Q: What does r2SCAN meta-GGA give for monoclinic Cu2Se3SiTeZn(010) surface [#8]?
A: The surface energy is 0.49 J/m².

Task: estimate the r2SCAN meta-GGA result for rhombohedral ordered Ga0.5Al0.5Sb(11-20) surface [#160].
Answer: ionization energy 4.88 eV

Q: What does r2SCAN meta-GGA give for cubic CdHo2Te4(311) surface [#227]?
A: The surface energy is 0.50 J/m².

Task: estimate the Boltzmann equation in r²SCAN result for Ga4V2O9 [C2/m] (temperature: 300).
Answer: mean width of the phonons, as a share of their frequency, at 300 K by the Boltzmann equation in r2SCAN 1.26 % and share of the lattice thermal conductivity that is tunnelling between modes at 300 K by the Boltzmann equation in r2SCAN 4.77 %

Q: What does r2SCAN meta-GGA give for Pb2TeS [R-3m]?
A: The shear modulus is 28 GPa and the Young's modulus is 71 GPa.

Task: estimate the r²SCAN, from the optical spectrum result for hexagonal GeTi2 [#189].
Answer: plasma energy of the free electrons 2.67 eV

Task: estimate the strained cells' levels (r²SCAN, without spin-orbit coupling) result for rhombohedral AsInSeZn [#160].
Answer: holes' deformation potential 3.1 eV

Q: What does r²SCAN+U give for huntite-type B4Cr3NdO12 (remark: 4f moments left out)?
A: The largest atomic moment is 2.43 μB, the magnetisation is 0.53 T and the lead of parallel spins over the best other order is 1 meV per magnetic atom.

Q: What does r²SCAN, from the optical spectrum give for Sc2Zr3N4 [C2/m]?
A: The plasma energy of the free electrons is 3.41 eV.

Q: What does r2SCAN meta-GGA give for monoclinic yttrium phosphate (YPO4) [#14]?
A: The formation energy is -3.27 eV per atom.

Task: estimate the r²SCAN+rVV10 result for CuSnIrS4 [P4122] (temperature: 300).
Answer: lattice thermal conductivity in its best direction at 300 K by the Boltzmann equation in r2SCAN 8.78 W/(m K), mean lattice thermal conductivity with one isotope of each element at 300 K by the Boltzmann equation in r2SCAN 8.27 W/(m K), share of the heat-carrying phonons' scattering that is by four-phonon collisions at 300 K by the Boltzmann equation in r2SCAN 7.4 %, free path beyond which half of the heat is carried at 300 K by the Boltzmann equation in r2SCAN 128.3 nm, lattice thermal conductivity along a at 300 K by the Boltzmann equation in r2SCAN 7.87 W/(m K) and lattice thermal conductivity along b at 300 K by the Boltzmann equation in r2SCAN 7.87 W/(m K)

Q: What does r2SCAN meta-GGA give for orthorhombic Mo2Nb2Ta(151) surface [#63]?
A: The work function is 4.58 eV.

Task: estimate the r2SCAN meta-GGA result for rhombohedral CsScTe2 [#166].
Answer: lattice thermal conductivity in its best direction at 300 K by the Boltzmann equation in r2SCAN 2.11 W/(m K)

Task: estimate the r2SCAN meta-GGA result for HoCoGe3 [Cmmm].
Answer: phonon-limited resistivity at 300 K 50.2 μΩ cm

Task: estimate the PBE0 result for rhombohedral Li2O6TeZr [#146].
Answer: electronic permittivity 3.73, lowest optical vibration at Γ 157 cm⁻¹ and highest vibration at Γ, with the longitudinal shift 854 cm⁻¹

Q: What does Boltzmann equation in r²SCAN give for YCrB4 [Pbam]?
A: The share of the lattice thermal conductivity that is tunnelling between modes at 300 K by the Boltzmann equation in r2SCAN is 0.75 % and the mean width of the phonons, as a share of their frequency, at 300 K by the Boltzmann equation in r2SCAN is 0.31 %.

Q: What does r²SCAN+rVV10 give for BaZn2O3 [Immm]?
A: The density is 6.67 g/cm³, the energy above competing phases is 8 meV/atom and the cohesive energy is 4.45 eV/atom.

Q: What does r²SCAN+rVV10 give for monoclinic AgCd2InSe4(001) surface [#8]?
A: The surface energy is 0.45 J/m².

Q: What does r²SCAN+rVV10 give for rocksalt mercury telluride [#225]?
A: The width of the clear window above the lowest plasmon is 0.00 eV, the width of the hyperbolic range of photon energy is 0.00 eV, the chroma C* is 8, the lightness L* is 82.3, the redness a* is -1 and the yellowness b* is -8.

Q: What does anisotropic Eliashberg theory in r²SCAN give for orthorhombic N4YZr3 [#65] (spin-orbit: if heavy)?
A: The superconducting temperature by anisotropic Eliashberg theory in r2SCAN, with any correction for spin-orbit coupling is 7.8 K.

Q: What does r2SCAN meta-GGA give for Ni4Ge3Si [P21/m]?
A: The magnetic moment is 0.00 μB per atom.

Task: estimate the r²SCAN+rVV10 result for monoclinic Bi5Cd2In [#8].
Answer: magnetic moment 0.00 μB per atom

Q: What does LDA against the same mixture relaxed again give for LaMgCu2 [P63/mmc] (compare: mixture)?
A: The energy in LDA above the mixture of its competing phases is 25 meV per atom.

Task: estimate the r²SCAN+U result for monoclinic H3Mn2Mo2NaO10 [#12].
Answer: magnetic moment 0.00 μB per atom

In experiments on P2O5 (Pnma), the volume is 11.69 Å³/atom (diffraction).
Q: What does r²SCAN+rVV10 give for o'-P2O5 [Pnma]?
A: The volume is 11.3 Å³ per atom.

Task: estimate the r2SCAN meta-GGA result for tetragonal N4Sc4Ti [#87].
Answer: density 4.26 g/cm³, energy above competing phases 69 meV/atom, cohesive energy 6.32 eV/atom and states at Fermi level 0.34 per eV per atom

Task: estimate the r²SCAN with independent particles and HSE06's gap, at 589 nm result for orthorhombic Al2InN3 [#36] (gap: HSE06, wavelength: 589, thickness: 500).
Answer: refractive index at 589 nm, if that lies below the direct gap 2.24 and birefringence at 589 nm, if that lies below the direct gap 0.034

Task: estimate the HSE06 hybrid DFT result for Ag2SiO3 [Cmc21].
Answer: calculated least direct gap 2.01 eV

In experiments on Bi2O3 (P-421c), the band gap is 2.58 eV (β, tetragonal).
Task: estimate the DD-r²SCANH with spin-orbit coupling result for Bi2O3 [P-421c].
Answer: calculated band gap 2.86 eV

Task: estimate the r²SCAN, of the electrons alone, at long wavelengths result for rhombohedral Ba2O16Zr7 [#148].
Answer: birefringence 0.060 and refractive index 2.144

Task: estimate the HSE06, on the structure from r²SCAN+U result for orthorhombic MnO6SbV [#60].
Answer: electronic permittivity 4.99

Q: What does r2SCAN meta-GGA give for the (001) surface of ScNiIrSi3 [I4/mmm] (no spin)?
A: The work function is 4.61 eV.